rock-salt muriate of potash (Fm-3m, No. 225), under 4 GPa by PET-OMAD-S (machine-learned potential) => bulk modulus 37 GPa [experimental value: KCl (Fm-3m) at ambient pressure: bulk modulus = 18.2 GPa]
hcp Mg (P63/mmc) by GGA-PBEsol => bulk modulus 37 GPa [experimental value: bulk modulus = 35 GPa (hcp, 298 K)]
Al<sub>2</sub>Nb<sub>4</sub>CN (P-3m1, No. 164) by GGA-PBEsol => bulk modulus 182 GPa
CaRh<sub>2</sub>P<sub>2</sub> (calcium rhodium phosphide) (I4/mmm, No. 139) by GGA-PBEsol => bulk modulus 151 GPa